Calculated properties

r2SCAN-L predicts that Pb5ZnSTe5 in P3m1 has an atomic volume of 40.7 Å^3/atom.
GGA-PBEsol gives WCo2 in C2/m, no. 12 an atomic volume of 11.8 Å^3/atom.
GGA-PBEsol predicts that CoPd4 in I4/m, no. 87 ((101)-layered antiferromagnetic order) has an atomic volume of 13.9 Å^3/atom.
HSE06+D3(BJ) gives C12H4Br4O2 in P21/c, no. 14 (at p = 2 GPa) an atomic volume of 13.0 Å^3/atom. In the lab, C12H4Br4O2 (P21/c) at ambient pressure shows a volume of 14.55 Å³/atom (100 K, diffraction).
r2SCAN meta-GGA predicts that GeSe2 (germanium diselenide) in Fdd2, no. 43 (under biaxial strain of -2.4% in the (100) plane) has an atomic volume of 29.4 Å^3/atom.
vdW-DF3-opt1 predicts that 4Hb-tantalum disulfide in P63/mmc, no. 194 (under biaxial strain of +0.5% in the (0001) plane) has an atomic volume of 18.8 Å^3/atom. As measured, unstrained TaS2 (Fmm2) has a volume of 35.06 Å³/atom (diffraction).
GGA-PBEsol gives TiAl2 in I41/amd an atomic volume of 15.6 Å^3/atom. In the lab, TiAl2 (Cmmm) shows a volume of 16.09 Å³/atom (diffraction).
r2SCAN meta-GGA gives Li3MgAl4 in P-4m2 an atomic volume of 16.8 Å^3/atom.
PET-OMAD-S (machine-learned potential) predicts that Ti8FeCo3In4 in P1, no. 1 (at p = 8 GPa) has an atomic volume of 15.2 Å^3/atom.
HSE06 hybrid DFT gives KCaSbCl6 in P312, no. 149 an atomic volume of 32.7 Å^3/atom.
HISS+SOC gives NiAs-type PtSn an atomic volume of 19.9 Å^3/atom. Measurements on it find a volume of 19.91 Å³/atom (diffraction).
r2SCAN meta-GGA predicts that AuNi2In2 in I4mm has an atomic volume of 16.9 Å^3/atom.
PET-OMAD-S (machine-learned potential) gives Y4Pt3Ga in Pmm2 (-1% biaxial strain in the (001) plane) an atomic volume of 21.6 Å^3/atom.
PET-OMat-S (machine-learned potential) predicts that CrV3C2N2 in P-6m2 has an atomic volume of 8.8 Å^3/atom.
GGA-PBEsol predicts that TiNiSi2 in P4/mmm, no. 123 has an atomic volume of 12.4 Å^3/atom.
HSE06 hybrid DFT gives ordered Ba1.5Sr0.5GeO4 in Amm2, no. 38 an atomic volume of 14.4 Å^3/atom.
GGA-PBEsol predicts that MgHF in Cmmm, no. 65 has an atomic volume of 10.5 Å^3/atom.
r2SCAN meta-GGA gives SrAg2GeS3Se in P21, no. 4 an atomic volume of 23.4 Å^3/atom.
GGA-PBEsol gives Ru6Co4CuNi in P3m1, no. 156 an atomic volume of 12.2 Å^3/atom.
SCAN gives KSnAs in P63mc, no. 186 an atomic volume of 31.5 Å^3/atom. Measurements on it find a volume of 31.21 Å³/atom (diffraction).
GGA-PBEsol predicts that ordered Mg0.2Hg0.4Zn0.4Te in R3m, no. 160 (ordered R3m structure with 36% unlike-atom pairs) has an atomic volume of 31.7 Å^3/atom.
HSE06 hybrid DFT gives CrCu2 in I4/mmm, no. 139 an atomic volume of 13.6 Å^3/atom.
HSE06 hybrid DFT predicts that Ca2Ti2SnO8 in C2/m, no. 12 (uniaxial strain ε = +1.5% along [001]) has an atomic volume of 12.9 Å^3/atom.
DFT-LDA gives CuAl2S3I in Cm, no. 8 an atomic volume of 21.0 Å^3/atom.
GGA-PBEsol predicts that TcPdO4 in P21/c, no. 14 (under biaxial strain of -1.5% in the (001) plane) has an atomic volume of 10.7 Å^3/atom.
PET-OMAD-S (machine-learned potential) predicts that SrMg2InGe in I4mm has an atomic volume of 24.9 Å^3/atom.
r2SCAN+rVV10 predicts that Ge4SiC3 in P-6m2, no. 187 has an atomic volume of 18.3 Å^3/atom.
GAM gives Nb4VCo5 in P4/mmm, no. 123 an atomic volume of 13.7 Å^3/atom.
PET-OMAD-S (machine-learned potential) gives Y3Ni2Ag3 in P-62m, no. 189 (under biaxial strain of -2% in the (0001) plane) an atomic volume of 19.3 Å^3/atom.
rev-vdW-DF2 predicts that In3GaSe4 in P3m1 has an atomic volume of 28.6 Å^3/atom.
GGA-PBEsol predicts that BaMg2LaFe in P4/mmm (P4/mmm order) has an atomic volume of 27.2 Å^3/atom.
GGA-PBEsol gives La3LuCu4Sn2 in Amm2, no. 38 an atomic volume of 22.1 Å^3/atom.